Computed values

Task: estimate the rev-vdW-DF2 result for a sheet of Bi2Te3 (space group R-3m) (1 layer).
Answer: electron affinity χ 4.60 eV
In the lab, Bi2Te3 (R-3m) shows an electron affinity of 5.2 eV.

Task: estimate the DFT (r2SCAN) result for a thin film exposing the (11-20) face of GaAlSbBi (thickness ≈ 9 Å, indices referred to the ordered cell).
Answer: ionization potential 4.61 eV

Q: What does DFT-PBEsol give for the lithium niobium oxide LiNbO3 (space group #12)?
A: The length of lattice vector a is 5.022 angstrom, the cell length b is 9.614 angstrom, the cell parameter along the c axis is 5.037 angstrom, the crystal density is 4.128 g cm⁻³, the average nearest-neighbor distance ⟨d_NN⟩ is 1.969 angstrom and the angle between the a and c axes of the conventional cell is 102.0 degrees.
Experimentally, LiNbO3 (R3c) has a density of 4.64 g/cm³ (298 K).

Q: What does DFT (r2SCAN) give for I incorporated on the S sublattice in a sheet of molybdenum sulfide MoS2 (dopant: I, 4.17%) (remark: doubtful)?
A: The work function Φ is 4.52 eV.

Task: estimate the DFT-PBE result for PtNiSi2 (space group Pmn21).
Answer: average volume per atom 13.9 Å^3/atom

Task: estimate the DFT-PBE result for a neutral Cu vacancy in RhCuAl4 (space group I422) (24-atom cell, from the pure elements).
Answer: formation energy E_f 1.10 eV

Task: estimate the HSE06@PBE result for the (11-20) surface of Ga2PAs (space group P3m1) (3.9 Å film).
Answer: ionization potential 6.08 eV

Task: estimate the DFT-PBEsol result for the (100) surface plane of barium strontium silicide BaSrSi4 (space group #119) (thickness t = 9.0 Å).
Answer: average nearest-neighbor distance ⟨d_NN⟩ 2.612 angstrom, film thickness t from the outermost nuclear positions 7.067 angstrom and smallest interatomic separation 2.317 angstrom

Q: What does DFT (LDA) give for Bi2O2Se (space group I4/mmm)?
A: The average volume per atom is 18.1 Å^3/atom.
Experimentally, Bi2O2Se (I4/mmm) has a volume of 18.49 Å³/atom (diffraction).

Q: What does r²SCAN+D3(BJ) give for In6Te7Se (space group R3m) (far pair)?
A: The length of lattice vector a is 8.497 angstrom, the cell parameter along the c axis is 40.59 angstrom and the shortest Se–Se distance is 5.983 angstrom.

Task: estimate the MACE-MPA-0 (machine-learned potential) result for the zirconium lead silicide Zr2PbSi (space group #31).
Answer: incompressibility 83 GPa

Task: estimate the DFT (r2SCAN) result for the aluminum indium gallium arsenide Al3InGaAs5 (space group #6).
Answer: direction-averaged hole mass m_h (harmonic mean) 0.224 m_0 and formation energy referenced to the Cm phases of In4GaAs5 and Al4GaAs5 6.495 meV/atom

Q: What does DFT (r2SCAN) give for the (110) surface plane of chalcopyrite AgInSe2 (thickness t = 10.7 Å)?
A: The specific surface energy is 0.35 J/m^2.

Q: What does DFT (r2SCAN) give for Fe4Cu2PtNi intermetallic (space group #38)?
A: The density of states N(E) averaged over approximately E_F ± 0.4 eV is 0.675 states/eV per atom, the spin polarisation near the Fermi level is -62.58 %, the highest spin moment of any atom is 2.964 μ_B and the formation energy referenced to the P-6m2 phases of Fe6PtNi and Cu6PtNi is 0.074 meV/atom.

Task: estimate the WC result for the (100) surface plane of PbSbS2Br (space group #12) (thickness t = 13.7 Å).
Answer: ionization potential 5.14 eV

Q: What does DFT (r2SCAN) give for Cu2Ag2SO (space group #35) (remark: doubtful: the cell and its end members may not have kept one structure)?
A: The formation energy referenced to the P-43m phases of Ag4SO and Cu4SO is -26.23 meV/atom.

Task: estimate the rSCAN result for the niobium molybdenum tungsten selenide NbMoW2Se8 (space group #25) (remark: doubtful: it includes the strain energy of another functional's geometry).
Answer: formation energy referenced to the Pmm2 phases of NbMo3Se8 and NbW3Se8 -1.788 meV/atom

Task: estimate the DFT (r2SCAN) result for Pb2GeSi9C12 (space group P3m1).
Answer: conduction-band effective mass 0.59 m_0

Task: estimate the DFT (r2SCAN) result for the (100) surface plane of Fe5Ni2 intermetallic (space group #12) (thickness t = 4.1 Å) (remark: doubtful: it includes the strain energy of another functional's geometry).
Answer: specific surface energy 2.38 J/m^2

Task: estimate the DFT (r2SCAN) result for the (001) surface of W2MoSi6 (space group Immm) (14.5 Å film).
Answer: density of states N(E) averaged over approximately E_F ± 0.2 eV 0.409 states/eV per atom

Task: estimate the DFT-PBEsol result for Al6N5P (space group #156).
Answer: length of lattice vector a 3.203 angstrom and cell parameter along the c axis 15.86 angstrom

Task: estimate the MACE-MPA-0 (machine-learned potential) result for the lithium strontium nitride Li4SrN2 (space group #141) (remark: without LO-TO splitting).
Answer: highest optical phonon frequency at Γ 695 cm-1

Task: estimate the DFT (r2SCAN) result for the hafnium titanium vanadium nitride Hf2Ti2VN5 (space group #44).
Answer: magnetic moment per atom 0.17 μ_B/atom

Q: What does DFT (r2SCAN) give for the (100) surface plane of NbWGe2Si2 (space group #12) (thickness t = 16.3 Å)?
A: The work function Φ is 4.31 eV.

Task: estimate the DFT-PBE result for BaYbPBr (space group #160).
Answer: E_f -1.59 eV per atom

Q: What does SevenNet-l3i5+D3(BJ) (machine-learned potential) give for a neutral Te monovacancy in CdZnSeTe (space group #160) (vs. pure elements, 28 atoms/cell)?
A: The formation energy E_f is 2.84 eV.

Q: What does PET-OMAD-S (machine-learned potential) give for Ga6PNAs4 (space group Cm)?
A: The average volume per atom is 20.1 Å^3/atom.

Q: What does AM05 give for P incorporated on the B sublattice in chromium boride CrB (space group #63) (1 out of 12)?
A: The density of states N(E) averaged over approximately E_F ± 0.4 eV is 0.696 states/eV per atom.

Q: What does DFT (LDA) give for the (100) surface plane of scandium indium nitride Sc3In2N5 (space group #12) (thickness t = 14.0 Å)?
A: The calculated E_g is 0.35 eV.

Q: What does DFT-PBE give for the (11-20) surface of TaWMo (space group P3m1) (4.5 Å film)?
A: The specific surface energy is 2.85 J/m^2.

Task: estimate the PW91 result for the (0001) surface plane of D019 WCo3 (space group #194) (thickness t = 8.2 Å) (remark: doubtful: it includes the strain energy of another functional's geometry).
Answer: specific surface energy 2.69 J/m^2

Q: What does RPBE give for the (001) surface of Al (space group Fm-3m) (12.1 Å film)?
A: The specific surface energy is 0.86 J/m^2.
Experiment gives Al (Fm-3m) a mean surface energy of 0.98 J/m² (crystal-vapor).